First-principles data

compound  symmetry  functional  theoretical band gap Eg [eV]  experiment
Li2GeI4  Imma, #74  HSE06  2.9  -
Hg3Ta2O2F8  P1  r2SCAN+rVV10  1.7  -
InSnSBr  Pmn21, #31  r2SCAN+rVV10  1.0  -
lutetium oxysulfide (Lu2O2S)  P-3m1, #164  HSE06  4.2  band gap = 4.48 eV (powder, diffuse reflectance)
AgAuBr4  I4/mcm, #140  HSE06  1.3  -
SnPo  P-3m1, #164  r2SCAN+rVV10  0.0  -
TaOI2  Pmma, #51  HSE06  1.7  -
YBeSi3  I4mm  r²SCAN  0.0  -
Ba3Ca4Pt  R-3m  GGA-PBEsol  0.0  -
MgS  F-43m  evGW0  5.8  -
Ruddlesden-Popper Sr2MoO4  -  r²SCAN  0.0  band gap = 0 eV (a metal, no gap)
BaSrTh2N4  R-3m, #166  HSE06  1.2  -
Pb2BiVO6  Cmc21  HSE06  3.8  -
TaReC2  P-6m2  r²SCAN  0.0  -
LiAlI4  Pc  HSE06  4.5  -
K3TaSe4  I-43m  HSE06  2.8  -